{"formula": "skutterudite cobalt triarsenide", "sg": "#204", "xc": "r²SCAN+rVV10", "bulk modulus B [GPa]": 128, "experimental value": "bulk modulus = 101 GPa (skutterudite)"}
{"formula": "L10 NbIr", "xc": "revPBE+D3", "bulk modulus B [GPa]": 289, "experimental value": "bulk modulus = 301 GPa (CuAu type)"}
{"formula": "1T-vanadium diselenide", "xc": "rev-vdW-DF2, Reuss's bound, as under hydrostatic pressure", "bulk modulus B [GPa]": 36, "experimental value": "bulk modulus = 46.5 GPa (1T trigonal, 300 K, high-pressure powder x-ray diffraction)"}
{"formula": "orthorhombic gadolinium orthoferrite", "sg": "#62", "xc": "BEEF-vdW", "bulk modulus B [GPa]": 156, "experimental value": "bulk modulus = 182 GPa (GdFeO3-type perovskite, isothermal, from high-pressure compression)"}
{"formula": "monoclinic copper germanium sulfide", "sg": "#9", "xc": "revTPSS", "bulk modulus B [GPa]": 77}
{"formula": "orthorhombic BaV2O6·H2O", "sg": "#19", "xc": "r²SCAN+D3", "bulk modulus B [GPa]": 35}
{"formula": "rocksalt chromium mononitride", "sg": "#225", "xc": "PBE+U", "bulk modulus B [GPa]": 240, "experimental value": "bulk modulus = 257 GPa (powder, 300 K, synchrotron X-ray diffraction in a large-volume press)"}
{"formula": "monoclinic arsenic(III) telluride", "xc": "AM05", "bulk modulus B [GPa]": 20, "experimental value": "bulk modulus = 24 GPa (powder, high-pressure X-ray diffraction)"}
{"formula": "BaMn2P2", "sg": "I4/mmm", "xc": "optB88-vdW", "bulk modulus B [GPa]": 57}
{"formula": "rocksalt sodium bromide", "sg": "#225", "case": "structure from r2SCAN with the rVV10 vdW correction", "xc": "RPA", "bulk modulus B [GPa]": 24, "experimental value": "bulk modulus = 19.9 GPa (NaCl structure, 298 K, adiabatic)"}
{"formula": "tungsten", "xc": "DFT (PBE)", "bulk modulus B [GPa]": 306, "experimental value": "bulk modulus = 323.2 GPa (298 K, isothermal)"}
{"formula": "triclinic FeGe(OH)6", "sg": "#1", "xc": "PBE+D3", "remark": "D3 may have made this false", "bulk modulus B [GPa]": 85, "experimental value": "FeGe(OH)6 (tetragonal stottite, P42/n): bulk modulus = 78.4 GPa (single crystal, 300 K, high-pressure single-crystal X-ray diffraction)"}
{"formula": "cubic ErPdSb", "sg": "#216", "xc": "r²SCANh", "bulk modulus B [GPa]": 102}
{"formula": "tetragonal LaNiO2", "sg": "#123", "xc": "BEEF-vdW", "bulk modulus B [GPa]": 139}
{"formula": "orthorhombic CuFe2S3", "xc": "PET-OMat, Reuss's bound at 300 K, on a structure that the potential relaxed and DFT didn't", "bulk modulus B [GPa]": 58, "experimental value": "bulk modulus = 55.3 GPa (cubanite, single crystal, isothermal, pressure derivative assumed 4, static compression)"}
{"formula": "uvarovite (Ca3Cr2Si3O12)", "xc": "optB86b-vdW", "bulk modulus B [GPa]": 154, "experimental value": "bulk modulus = 162 GPa (uvarovite, garnet, single crystal, 298 K, adiabatic)"}
{"formula": "zircon-type holmium orthovanadate", "xc": "MS2", "bulk modulus B [GPa]": 145, "experimental value": "bulk modulus = 143 GPa (powder, high-pressure X-ray diffraction in argon)"}
{"formula": "CuSiO3·H2O dioptase", "xc": "rev-vdW-DF2", "bulk modulus B [GPa]": 91}
{"formula": "hafnium tin carbide MAX phase", "xc": "DFT (PBEsol)", "bulk modulus B [GPa]": 149, "experimental value": "bulk modulus = 169 GPa (MAX phase)"}
{"formula": "monoclinic hexavanadium tridecaoxide", "sg": "#12", "xc": "r²SCAN+D3", "bulk modulus B [GPa]": 190}
{"formula": "Au", "sg": "Fm-3m", "xc": "vdW-DF2", "bulk modulus B [GPa]": 87, "experimental value": "bulk modulus = 171 GPa (isothermal)"}
{"formula": "matlockite-type lead bromofluoride", "xc": "DFT (PBE)", "bulk modulus B [GPa]": 14}
{"formula": "Bi4Si3O12", "sg": "I-43d", "xc": "r²SCAN+D4", "bulk modulus B [GPa]": 70}
{"formula": "hexagonal nickel monosulfide", "xc": "vdW-DF3-opt2", "bulk modulus B [GPa]": 145, "experimental value": "bulk modulus = 156 GPa (NiAs type, diamond-anvil powder XRD)"}
{"formula": "orthorhombic cesium thiocyanate", "sg": "#62", "xc": "vdW-DF-cx", "bulk modulus B [GPa]": 13, "experimental value": "bulk modulus = 13.2 GPa (adiabatic)"}
{"formula": "RuB2-type osmium diboride", "case": "structure from r2SCAN relaxation", "xc": "RPA", "bulk modulus B [GPa]": 317, "experimental value": "bulk modulus = 365 GPa"}
{"formula": "perovskite potassium nickel trifluoride", "sg": "#221", "xc": "DFT (PBE)", "bulk modulus B [GPa]": 75, "experimental value": "bulk modulus = 83.41 GPa (perovskite, 298 K, isothermal, ultrasonic pulse)"}
{"formula": "scandium aluminate perovskite", "xc": "PBE0", "bulk modulus B [GPa]": 229, "experimental value": "bulk modulus = 218 GPa (GdFeO3-type perovskite, isothermal, from high-pressure compression)"}
{"formula": "CsCl-type thallous bromide", "sg": "#221", "xc": "optB88-vdW", "bulk modulus B [GPa]": 25, "experimental value": "bulk modulus = 22.4 GPa"}
{"formula": "hcp gadolinium metal", "xc": "BEEF-vdW", "bulk modulus B [GPa]": 33, "experimental value": "bulk modulus = 37.9 GPa (α, 298 K)"}
{"formula": "cubic titanium monocarbide", "xc": "BLYP", "bulk modulus B [GPa]": 233, "experimental value": "bulk modulus = 242 GPa (NaCl structure, from elastic constants)"}
{"formula": "ReB4", "sg": "P63/mmc", "xc": "vdW-DF-cx, Reuss's bound, as under hydrostatic pressure", "bulk modulus B [GPa]": 305}